Computed values

Sr2CAs2ClBr (space group Cm) / GGA-PBEsol / softest optical mode frequency at q = 0 (negative if unstable): 32.59 cm-1
AgCNSe (space group Pnnm), in the AgCNS lattice / HSE / computed VBM–CBM gap: 3.11 eV
ZnBaAsH (space group P3m1), in the BaZnPH lattice / AM05 / computed lowest direct bandgap: 1.450 eV
LaBi2O4Cl (space group P4/mmm) / HSEsol / computed VBM–CBM gap: 2.06 eV [lab value: LaBi2O4Cl (P21/c): band gap 2.79 eV (powder, optical absorption edge)]
Ir2HfY (space group P4/mmm) / GGA-PBEsol / θD from the mean sound velocity: 248.8 K
Zn3WN4 (space group I-42m), -3% biaxial strain in the (100) plane / HSEsol / computed VBM–CBM gap: 3.07 eV [lab value: unstrained Zn3WN4 (Pmn21): band gap 4.0 eV (powder, diffuse reflectance)]
SiH3I (space group Pmn21), pressure: 3 GPa / DD-r2SCANH / computed VBM–CBM gap: 4.70 eV
Pt2Mo-type Ni2Mo / r²SCAN / softest optical mode frequency at q = 0 (negative if unstable): 155.0 cm-1
HfSrO3 (space group Cmcm), biaxially strained by +1.5% in the (010) plane / r²SCAN / average volume per atom: 13.9 Å³ per atom
Al2GaIn3As6 (space group P3m1) / GGA-PBEsol (remark: without LO-TO splitting) / maximum zone-center phonon frequency (no LO-TO splitting): 359 cm-1
Fe4RuV (space group F-43m), in the TaRuFe4 lattice / r²SCAN (remark: doubtful) / average nearest-neighbour interatomic distance: 2.537 Å / average of the 16 shortest interatomic distances from the V site: 2.846 Å
ScAs3Te6 (space group R3m) / DFT-LDA / bulk elastic modulus: 43 GPa
LiSiNO (space group Pmmn) / GGA-PBEsol (remark: doubtful) / directionally averaged hole effective mass (harmonic mean): 0.710 m₀
Pt4Mo (space group I4/m) / HSE / average DOS within approximately ±0.2 eV of the Fermi level: 0.649 states/eV per atom
YIn2BiSeS3 (space group Pm) / HSE (remark: doubtful: the cells may differ in a second way, such as a distortion that only some of them made, so their differences needn't come from the stated change) / computed lowest direct bandgap: 1.435 eV
Al2B2AsP3 (space group Pm) / DFT-LDA / formation energy per atom: -0.27 eV/atom
In3AgLa2 (space group P3m1) / GGA-PBEsol / elastic tensor component C33: 75.70 GPa / elastic tensor component C44: 47.58 GPa / Poisson's ratio from the Hill-averaged bulk and shear moduli: 0.254 / aggregate compressional wave velocity VP: 3.795 km/s / polycrystalline transverse sound velocity: 2.181 km/s / θD from the mean sound velocity: 241.5 K
CuMoTiHf (space group P4mm), in the HfTiMoPd lattice / r²SCAN / average nearest-neighbour interatomic distance: 2.761 Å / average of the 14 shortest interatomic distances from the Cu site: 3.000 Å
ZrO2 (space group P42/nmc), +1% biaxial strain in the (100) plane / r²SCAN / softest optical mode frequency at q = 0 (negative if unstable): 59.03 cm-1 / lattice thermal conductivity (κxx + κyy + κzz)/3 at 300 K: 4.572 W/(m·K) / κph(300 K) perpendicular to the c axis: 5.119 W/(m·K) / lattice thermal conductivity in the c direction at 300 K: 3.479 W/(m·K) / average lattice thermal conductivity of the isotopically pure crystal at 300 K: 4.584 W/(m·K) [lab value: unstrained ZrO2 (P42/nmc): thermal conductivity 2.3 W/(m K) (TZP ceramic); unstrained ZrO2 (tetragonal, P42/nmc): thermal conductivity 3 W/(m K) (ceramic, yttria-stabilised (Y-TZP))]
ZnMgS2 (space group P3m1), +3% [1-100] uniaxial strain / r²SCAN (remark: without LO-TO splitting) / maximum zone-center phonon frequency (no LO-TO splitting): 365 cm-1
Mg2Ba3 (space group P-3m1) / r²SCAN / c-axis resistivity–mean free path product: 23.57 10⁻¹⁶ Ω m²
Zn4BeS4Se (space group Imm2) / r²SCAN / mass density: 4.159 g/cm^3 / average nearest-neighbour interatomic distance: 2.293 Å / lattice constant a: 3.766 Å / b-axis length: 3.766 Å / unit cell dimension c: 26.89 Å / average of the 4 shortest interatomic distances from the Be site: 2.184 Å
TiHfS4 (space group P-3m1), biaxially strained by +1.2% in the (0001) plane / rev-vdW-DF2 / average volume per atom: 21.0 Å³ per atom
AsSI (space group P21/m), in the AsSBr lattice / DD-RSH-CAM / computed VBM–CBM gap: 1.69 eV
monoclinic TaBiBa2O6, (100) plane strained biaxially by +3%, remaining dimensions unchanged / GLLB-SC / computed VBM–CBM gap: 4.43 eV [lab value: TaBiBa2O6 (R-3): band gap 3.2 eV (film, 40 nm, optical absorption)]
Na4SiCN4 (space group C2/m) / GGA-PBEsol (remark: doubtful) / ε(0): 9.8
LiRhF6 (space group R-3) / GGA-PBEsol / average DOS within approximately ±0.2 eV of the Fermi level: 0.767 states/eV per atom / spin polarisation in the vicinity of the Fermi level: -99.93 % / largest single-site spin moment (m_max): 1.014 Bohr magnetons
AlAgMo3Ti3 (space group R3) / PET-MAD-S 1.6 (machine-learned potential) (remark: without LO-TO splitting) / maximum zone-center phonon frequency (no LO-TO splitting): 330 cm-1
Ga6P3SbAs2 (space group Cm) / GGA-PBEsol / average volume per atom: 22.2 Å³ per atom
RhNiF6 (space group R-3) / MS0 / computed VBM–CBM gap: 0.57 eV
Zr2CSb (space group P63/mmc) / AM05 / average DOS within approximately ±0.2 eV of the Fermi level: 0.489 states/eV per atom
BaPt2Ni (space group R-3m), on the lattice of BaIr2Ni / r²SCAN / ρλ perpendicular to the c-axis: 7.351 10⁻¹⁶ Ω m² / c-axis resistivity–mean free path product: 89.38 10⁻¹⁶ Ω m²